We ran DFT-LDA on YbB6 (Pm-3m, no. 221) and found that its magnetic moment per atom is 0.00 Bohr magnetons per atom.
We ran PBE+D3 on NaOsO3 (Pnma) and found that its orientation-averaged shear modulus G is 92.3 GPa, its tensile modulus (isotropic) is 232 GPa, its ν (polycrystalline) is 0.256, its elastic stiffness constant C11 is 279 GPa, its elastic stiffness constant C12 is 70.2 GPa and its elastic stiffness constant C13 is 143 GPa.
We ran HSE06+D3 on Co3Sn2S2 (R-3m) and found that its volume is 15.4 A^3/atom. When it is measured, the volume is 15.54 Å³/atom (diffraction).
We ran PET-OMat, Reuss's bound at 300 K, on a structure that the potential relaxed and DFT didn't on diamond cubic Si and found that its K_0 is 85 GPa. Experiment gives it a bulk modulus of 98 GPa (cubic diamond, 298 K).
We ran rev-vdW-DF2 on calomel (HgCl) (remark: without LO-TO splitting) and found that its ω_max(Γ) is 258 cm-1. Experiment gives it a highest zone-centre phonon of 270 cm⁻¹ (A1g symmetric Hg-Cl stretch, Raman).
When WMnO4 (P2/c, no. 13) is calculated with revPBE+D3 (remark: D3 may have made this false; in its own antiferromagnetic order), the magnetic moment per atom is 0.00 Bohr magnetons per atom.
We ran PBE0 on fcc Ca (Fm-3m) and found that its elastic stiffness constant C33 is 24.4 GPa, its elastic stiffness constant C44 is 19.0 GPa and its elastic stiffness constant C66 is 19.0 GPa. Experiment gives it a C44 of 16.3 GPa (fcc, single crystal, 295 K).
We ran BLYP on berthierite (FeSb2S4) (Pnma) (remark: it relaxed far from the starting structure) and found that its a is 12.440 Å, its lattice constant b is 3.980 Å and its unit-cell parameter c is 22.373 Å. Measurements on it find a = 11.385, b = 3.765, c = 14.147 Å (orthorhombic berthierite, Pnma setting, powder XRD, on the paper's own axes).
We ran vdW-DF3-opt2 on AlTa4C3 MAX phase (remark: without LO-TO splitting) and found that its ω_max(Γ) is 715 cm-1. Experimentally, it has a highest zone-centre phonon of 685 cm⁻¹ (α, highest Raman-active mode, E1g, Raman spectroscopy).
When cubic antiperovskite Ni3MgC is calculated with HSEsol, the a is 3.745 Å. Experimentally, it has a = 3.81 Å (powder).
We ran vdW-DF2 on AlBr3 (P21/c) and found that its volume is 35.3 A^3/atom. Measurements on AlBr3 (P21/c) find a volume of 34.16 Å³/atom (293 K, diffraction).
When perovskite MnNaF3 is calculated with PBE+U, the site-resolved spin magnetic moment of Mn is 4.26 μ_B.
We ran HSE06 hybrid DFT on CaSnSiO5 (C2/c) and found that its high-frequency dielectric constant ε_∞ is 3.09.
We ran LAK on SnGa4Ba4Se12 (P-42_1c, no. 114) and found that its volume is 30.8 A^3/atom. In experiments on it, the volume is 28.69 Å³/atom (153 K, diffraction).
We ran RPBE on α-BiB3O6 (remark: it relaxed far from the starting structure; of the electrons alone, at long wavelengths) and found that its optical refractive index is 1.80 and its birefringence δ is 0.182. Measurements on it find a refractive index of 1.757 (single crystal, at 1064 nm, least principal value, 298 K).
When Be3Al2Si6O18 (P6/mcc) is calculated with PBE+D3, the K_0 is 174 GPa. Experiment gives it a bulk modulus of 170 GPa (beryl, single crystal, isothermal, single-crystal XRD compression).
We ran MS2 on ThOSe (P4/nmm, no. 129) and found that its a is 4.012 Å and its unit-cell parameter c is 7.013 Å. Measurements on it find a = 4.038, c = 7.03 Å (PbFCl type).
When rock-salt ZrN (Fm-3m) is calculated with r2SCAN meta-GGA, the ΔE_f is -1.94 eV atom⁻¹. As measured, it has a formation enthalpy of -87 kcal/mol (298 K).
We ran G0W0@r2SCAN, plus r2SCAN's shift by spin-orbit coupling on BiO(IO3) (Pca21) (on the r2SCAN+rVV10 structure) and found that its calculated minimum direct band gap is 3.88 eV.
When BiCu3S3 (P212121) is calculated with r2SCAN meta-GGA (remark: the highest polar mode's), the ν_TO(Γ) is 346 cm-1.
We ran HSE06+D3 on matlockite-type BaClF (P4/nmm) and found that its calculated minimum direct band gap is 6.78 eV.
When AuRbI3 (C2/m, no. 12) is calculated with r2SCAN meta-GGA, the ΔE_f is -0.78 eV atom⁻¹.
We ran r2SCAN meta-GGA on LiBH4 (Pnma, no. 62) and found that its a is 7.169 Å, its lattice constant b is 4.368 Å and its unit-cell parameter c is 6.576 Å.
We ran RPBE on hcp Co and found that its orientation-averaged shear modulus G is 95.7 GPa, its tensile modulus (isotropic) is 247 GPa, its ν (polycrystalline) is 0.289, its elastic stiffness constant C11 is 329 GPa, its elastic stiffness constant C12 is 157 GPa and its elastic stiffness constant C13 is 102 GPa. Experiment gives it a shear modulus of 76.5 GPa, a Young's modulus of 207 GPa (298 K), a Poisson's ratio of 0.31 (hexagonal), a C11 of 307 GPa (hcp), a C12 of 165 GPa (hcp) and a C13 of 103 GPa (hexagonal, single crystal, 298 K, adiabatic).